Within r2SCAN meta-GGA, orthorhombic YbNiSi2 (#63) is found to have a modulus of rigidity (G) of 65.2 GPa, a Young's modulus of elasticity of 165 GPa, a transverse contraction ratio of 0.26, a mass per unit volume of 7.48 g/cc, a K of 115 GPa and a universal elastic anisotropy index of 0.30.
Within r2SCAN meta-GGA, tetragonal Sc4IrIn3 (#123) is found to have a modulus of rigidity (G) of 47.9 GPa, a Young's modulus of elasticity of 121 GPa, a transverse contraction ratio of 0.26, a mass per unit volume of 7.12 g/cc, a K of 83.1 GPa and a universal elastic anisotropy index of 0.53.
Within r2SCAN meta-GGA, rhombohedral Mg4Pd2Cu (#166) is found to have a modulus of rigidity (G) of 25.1 GPa, a Young's modulus of elasticity of 67.8 GPa, a transverse contraction ratio of 0.35, a mass per unit volume of 5.08 g/cc, a K of 74.2 GPa and a universal elastic anisotropy index of 0.19.
Within r2SCAN meta-GGA, hexagonal Ca5Si7 (#189) is found to have a modulus of rigidity (G) of 35.9 GPa, a Young's modulus of elasticity of 90.3 GPa, a transverse contraction ratio of 0.26, a mass per unit volume of 2.45 g/cc, a K of 62.0 GPa and a universal elastic anisotropy index of 0.26.
monoclinic Sc3Pd2Ga4 (#12) was studied in r2SCAN meta-GGA, where its modulus of rigidity (G) equals 57.5 GPa, its Young's modulus of elasticity equals 146 GPa, its transverse contraction ratio equals 0.27, its mass per unit volume equals 6.67 g/cc, its K equals 106 GPa and its universal elastic anisotropy index equals 0.35.
Within r²SCAN+U, Fe(VO)2(PO4)2 (P21/c) is found to have a modulus of rigidity (G) of 53.0 GPa, a Young's modulus of elasticity of 135 GPa, a transverse contraction ratio of 0.28, a mass per unit volume of 3.65 g/cc, a K of 93.2 GPa and a universal elastic anisotropy index of 0.87.
Within r²SCAN+rVV10, orthorhombic Ba5Al2As6 (#55) is found to have a modulus of rigidity (G) of 27.8 GPa, a Young's modulus of elasticity of 68.4 GPa, a transverse contraction ratio of 0.23, a mass per unit volume of 4.95 g/cc, a K of 41.9 GPa and a universal elastic anisotropy index of 0.15.
tetragonal SrCoNiP2 (#119) was studied in r2SCAN meta-GGA, where its modulus of rigidity (G) equals 52.5 GPa, its Young's modulus of elasticity equals 131 GPa, its transverse contraction ratio equals 0.25, its mass per unit volume equals 5.33 g/cc, its K equals 85.1 GPa and its universal elastic anisotropy index equals 0.71.
tetragonal Y2Mo2O7 (#88) was studied in r²SCAN+U, where its modulus of rigidity (G) equals 92.4 GPa, its Young's modulus of elasticity equals 239 GPa, its transverse contraction ratio equals 0.30, its mass per unit volume equals 5.86 g/cc, its K equals 195 GPa and its universal elastic anisotropy index equals 0.02.
Within r²SCAN+rVV10, rhombohedral InSbSe2 (#166) is found to have a modulus of rigidity (G) of 24.8 GPa, a Young's modulus of elasticity of 62.7 GPa, a transverse contraction ratio of 0.27, a mass per unit volume of 6.15 g/cc, a K of 43.8 GPa and a universal elastic anisotropy index of 3.4.
rhombohedral V6C3N (#146) was studied in r2SCAN meta-GGA, where its modulus of rigidity (G) equals 126 GPa, its Young's modulus of elasticity equals 330 GPa, its transverse contraction ratio equals 0.30, its mass per unit volume equals 5.88 g/cc, its K equals 281 GPa and its universal elastic anisotropy index equals 0.01.
monoclinic AgSn5Te6 (#12) was studied in r²SCAN+rVV10, where its modulus of rigidity (G) equals 20.6 GPa, its Young's modulus of elasticity equals 54.2 GPa, its transverse contraction ratio equals 0.32, its mass per unit volume equals 6.74 g/cc, its K equals 49.4 GPa and its universal elastic anisotropy index equals 1.6.
Within r2SCAN meta-GGA, YCrGe3 (P63/mmc) is found to have a modulus of rigidity (G) of 44.7 GPa, a Young's modulus of elasticity of 114 GPa, a transverse contraction ratio of 0.28, a mass per unit volume of 6.45 g/cc, a K of 84.3 GPa and a universal elastic anisotropy index of 0.20.
rhombohedral Ti4SnS8 (#166) was studied in r2SCAN meta-GGA, where its modulus of rigidity (G) equals 33.9 GPa, its Young's modulus of elasticity equals 80.0 GPa, its transverse contraction ratio equals 0.18, its mass per unit volume equals 3.39 g/cc, its K equals 38.6 GPa and its universal elastic anisotropy index equals 1.2.
Within r2SCAN meta-GGA, monoclinic La2PtGe2 (#12) is found to have a modulus of rigidity (G) of 37.8 GPa, a Young's modulus of elasticity of 97.6 GPa, a transverse contraction ratio of 0.29, a mass per unit volume of 8.32 g/cc, a K of 74.9 GPa and a universal elastic anisotropy index of 0.50.
Within r2SCAN meta-GGA, Pt4Au5 (I4/mmm) is found to have a modulus of rigidity (G) of 33.0 GPa, a Young's modulus of elasticity of 93.7 GPa, a transverse contraction ratio of 0.42, a mass per unit volume of 19.8 g/cc, a K of 198 GPa and a universal elastic anisotropy index of 1.7.
Within r2SCAN meta-GGA, cubic YPt4Ag (#216) is found to have a modulus of rigidity (G) of 78.0 GPa, a Young's modulus of elasticity of 205 GPa, a transverse contraction ratio of 0.32, a mass per unit volume of 15.2 g/cc, a K of 185 GPa and a universal elastic anisotropy index of 0.20.
Within r2SCAN meta-GGA, cubic Ca2TiSiO6 (#225) is found to have a modulus of rigidity (G) of 139 GPa, a Young's modulus of elasticity of 343 GPa, a transverse contraction ratio of 0.24, a mass per unit volume of 4.11 g/cc, a K of 218 GPa and a universal elastic anisotropy index of 0.05. Measurements on it find a shear modulus of 109 GPa (ultrasonic interferometry) and a bulk modulus of 188 GPa (ultrasonic interferometry).
Sr5Mg4 (C2/m) was studied in r2SCAN meta-GGA, where its modulus of rigidity (G) equals 6.5 GPa, its Young's modulus of elasticity equals 17.2 GPa, its transverse contraction ratio equals 0.33, its mass per unit volume equals 2.36 g/cc, its K equals 15.4 GPa and its universal elastic anisotropy index equals 4.0.
Within r2SCAN meta-GGA, ZrCo3Ga2 (P-3m1) is found to have a modulus of rigidity (G) of 80.6 GPa, a Young's modulus of elasticity of 206 GPa, a transverse contraction ratio of 0.28, a mass per unit volume of 8.52 g/cc, a K of 156 GPa and a universal elastic anisotropy index of 0.18.
monoclinic ZnMnGe2O6 (#15) was studied in r²SCAN+U, where its modulus of rigidity (G) equals 39.4 GPa, its Young's modulus of elasticity equals 102 GPa, its transverse contraction ratio equals 0.29, its mass per unit volume equals 4.87 g/cc, its K equals 71.3 GPa and its universal elastic anisotropy index equals 1.5.
Within r2SCAN meta-GGA, monoclinic Ca2Pt2Ga3Sn (#8) is found to have a modulus of rigidity (G) of 39.9 GPa, a Young's modulus of elasticity of 102 GPa, a transverse contraction ratio of 0.27, a mass per unit volume of 8.31 g/cc, a K of 69.9 GPa and a universal elastic anisotropy index of 0.93.
Within r2SCAN meta-GGA, cubic ScIrPdSn (#216) is found to have a modulus of rigidity (G) of 35.5 GPa, a Young's modulus of elasticity of 99.5 GPa, a transverse contraction ratio of 0.40, a mass per unit volume of 11.2 g/cc, a K of 166 GPa and a universal elastic anisotropy index of 7.3.
Within r2SCAN meta-GGA, tetragonal HfRh5Zn4 (#123) is found to have a modulus of rigidity (G) of 80.5 GPa, a Young's modulus of elasticity of 212 GPa, a transverse contraction ratio of 0.32, a mass per unit volume of 11.2 g/cc, a K of 191 GPa and a universal elastic anisotropy index of 0.27.